Calculated properties

| crystal | space group | system | method | remark | result | measured |
|---|---|---|---|---|---|---|
| CsRhS2 | R-3m, #166 | - | GGA-PBEsol | without LO-TO splitting | maximum zone-center phonon frequency (no LO-TO splitting) 319 cm-1 | - |
| Sn2Ge3 | C2/m, #12 | - | HSE | - | atomic volume 27.5 Å^3/atom | - |
| LaSbS2F2 | Pmn21 | - | optB88-vdW | - | formation energy per atom -2.49 eV atom⁻¹ | - |
| Sc2TiRh3 | P4/mmm, #123 | - | PET-OMat-S (machine-learned potential) | - | atomic volume 16.3 Å^3/atom | - |
| K2RbErI6 | R3, #146 | - | HSE | - | calculated bandgap 3.49 eV | - |
| solid hydrogen peroxide (HO) | P4_12_12, #92 | - | DD-r2SCANH | - | calculated bandgap 10.48 eV | - |
| Ta2VB4 | Immm, #71 | - | GGA-PBEsol | - | DOS near EF (about ±0.2 eV) 0.356 states/eV per atom; GH 220.4 GPa; Young's modulus E in the Hill approximation 530.2 GPa; isotropic Poisson ratio (VRH) 0.203; vL (polycrystal) 7.281 km s⁻¹; transverse elastic wave velocity in the polycrystal 4.445 km s⁻¹ | - |
| LaOsSi3 | I4mm | -3% biaxial strain in the (001) plane | HSE | without LO-TO splitting | maximum zone-center phonon frequency (no LO-TO splitting) 430 cm-1 | - |
| La2AlNiO6 | C2/m, #12 | - | r2SCAN+rVV10 | - | formation energy per atom -3.09 eV atom⁻¹ | - |
| ZrSi2C3 | Pmm2, #25 | - | LDA | doubtful: it includes the strain energy of another functional's geometry | formation energy per atom 0.00 eV atom⁻¹ | - |
| Ba2Ag2S2Se | C2/m | - | LDA | - | calculated minimum vertical band gap 0.954 eV | - |
| Cd3Sn2Se4Te | R3m | - | GGA-PBEsol | - | atomic volume 24.8 Å^3/atom | - |
| InBiTa2O8 | P-1, #2 | - | HSE | - | calculated minimum vertical band gap 4.490 eV | - |
| HfTiSi | P4/nmm, #129 | +2.4% uniaxial strain along [110] | r²SCAN | - | lowest zone-centre optic mode frequency (negative when imaginary) 102.2 cm-1 | - |
| In5As4Sb | I-4 | - | HSE | - | calculated bandgap 0.31 eV | - |
| Y2Pt2Te | P-6m2 | - | LDA | - | DOS near EF (about ±0.2 eV) 1.224 states/eV per atom | - |
| Cd2Hg2STe3 | Pmm2, #25 | - | GGA-PBEsol | - | atomic volume 31.8 Å^3/atom | - |
| Mg2Sc2Cu | I4/mmm, #139 | -1.5% uniaxial strain along [100] | r2SCAN+rVV10 | - | DOS near EF (about ±0.2 eV) 0.665 states/eV per atom | - |
| sodium hydrogen selenide (NaHSe) | P2_1/m, #11 | - | GGA-PBEsol | - | hole effective mass (harmonic mean over directions) 0.563 m_e; GH 7.06 GPa; Young's modulus E in the Hill approximation 18.95 GPa; isotropic Poisson ratio (VRH) 0.343; vL (polycrystal) 3.124 km s⁻¹ | - |
| Ti2Rh | I4/mmm, #139 | -2% uniaxial strain along [001] | WC+SOC | - | DOS near EF (about ±0.2 eV) 0.523 states/eV per atom; mean magnitude of the group velocity on the Fermi surface 3.788 10⁵ m/s | - |
| MgY2Co2 | Immm, #71 | at 1.5 GPa | TM | - | DOS near EF (about ±0.2 eV) 0.584 states/eV per atom | - |
| SrMgO2 | P3_121, #152 | on the lattice of BaMgO2 | GGA-PBEsol | - | total (electronic + ionic) dielectric constant 15.6 | - |
| Ruddlesden-Popper Ba2ZrO4 | I4/mmm | - | rigid-ion Morse (force field) | - | atomic volume 17.0 Å^3/atom | volume 17.16 Å³/atom (diffraction) |
| NaLi2BiBr6 | R-3, #148 | +2.25% biaxial strain in the (0001) plane, other dimensions held | r²SCAN | - | strain energy 4.109 meV/atom; average in-plane stress (tensile positive) 0.946 GPa | - |